Calculated properties

1. Ni₃Pd₂Co₃ (P3m1): MACE-MPA-0 (machine-learned potential) C44 69.72 GPa, ν_VRH 0.311, polycrystalline longitudinal elastic wave velocity vl 5.626 km s⁻¹, polycrystalline shear wave velocity 2.946 km s⁻¹, elastic-constant Debye temperature TD 425.4 K
2. Sn₂Rh (I4/mcm), (001) plane strained biaxially by +2%: r2SCAN meta-GGA cell parameter a 6.565 Å, c-axis lattice parameter 5.640 Å, density 9.299 g/cm3, average nearest-neighbor distance 2.830 Å, shortest Rh–neighbor distance in the first coordination shell 2.820 Å, first-shell Rh bond distance (max.) 2.834 Å [experimental value: unstrained Sn2Rh (CoGe2 type): density 9.39 g/cm³ (low-temperature form); unstrained Sn2Rh (high-temperature form, CuAl2 type (C16), I4/mcm): a = 6.412, c = 5.655 Å (X-ray diffraction)]
3. InGaCl6 (C2): r²SCAN+D3(BJ) K0 20 GPa
4. Li5IrO4 (C2/m): HSE06 hybrid DFT net magnetization 0.20 μB/atom
5. MoAs₂ (C2/m), (010) plane strained biaxially by -1%: DFT (PBEsol) average volume per atom 16.4 Å3/atom [experimental value: unstrained MoAs2 (C2): volume 16.77 Å³/atom (diffraction)]
6. C6H2Br2N2O (P212121), at 2 GPa: r²SCAN+D3(BJ) hole effective mass (harmonic mean over directions) 6.008 m_0
7. TaSn₂MnO₈ (Cmm2): r2SCAN meta-GGA average volume per atom 11.7 Å3/atom
8. Cu2SnS2Te (Imm2): r2SCAN meta-GGA (remark: doubtful: the gap is so narrow that the bands may be crossed or inverted) calculated band gap 0.11 eV
9. GeSiCSn (I2₁2₁2₁), +2% axial strain along [010] at fixed cross-section: GW (G₀W₀@r²SCAN) calculated band gap 0.93 eV
10. PdO₂F₅ (P1): r²SCAN+D3(BJ) average volume per atom 12.2 Å3/atom
11. LaAuSe2 (Pc): HSE06 hybrid DFT calculated band gap 2.48 eV
12. SrHg2Sn2 (P21/m): DFT (PBEsol) (remark: without LO-TO splitting) ω_max(Γ) 159 cm-1
13. Li4WO5 (I4): AM05 calculated band gap 3.14 eV [experimental value: Li4WO5 (P-1): band gap 4.12 eV (powder, UV-Vis diffuse reflectance)]
14. Ge₄RuP₄ (P1), -2.25% axial strain along [100] at fixed cross-section: DFT (PBEsol) conduction-band effective mass 0.22 m_0
15. Bi₂InAu₂ (P6₃/mmc): MS-B86bl average volume per atom 25.9 Å3/atom
16. C4H9NO4Se (Pc), at 3 GPa: MACE-MPA-0+D3(BJ) (machine-learned potential) average volume per atom 9.1 Å3/atom